PBEsol+U gives ordered CuIn0.5Ga0.5O2 (space group C2/m) (remark: doubtful) a direction-averaged hole mass mh (harmonic mean) of 1.829 m0.
r2SCAN+D3(BJ)-ATM gives CaO3 (space group Aea2) a static dielectric constant κ of 8.8.
PBEsol predicts that MgRh5 (space group R32) (at 12 GPa) has a lowest zone-centre optic mode frequency (negative when imaginary) of 136.8 1/cm.
HSE06 gives titanium(II) telluride (space group P-6m2) a theoretical band gap Eg of 0.00 eV.
PBEsol predicts that Ba3Ti2Se6 (space group I4/mmm) (on the lattice of Ba3Ti2S6) (remark: without LO-TO splitting) has a maximum zone-center phonon frequency (no LO-TO splitting) of 350 1/cm.
evGW0@r2SCAN gives InCl2I (space group C2/m) a theoretical minimum direct band gap of 5.152 eV.
r2SCAN+D3(BJ) gives PtSSe (space group P3m1) (at 6 GPa) a relative volume variation of -11.57 %.
r²SCAN gives tetragonal silicon(IV) sulfide (-0.8% equibiaxial strain in (110)) (remark: without LO-TO splitting) a maximum zone-center phonon frequency (no LO-TO splitting) of 550 1/cm. As measured, unstrained SiS2 (bulk chain structure of edge-sharing tetrahedra, Ibam) has a highest zone-centre phonon of 630 cm⁻¹ (Raman).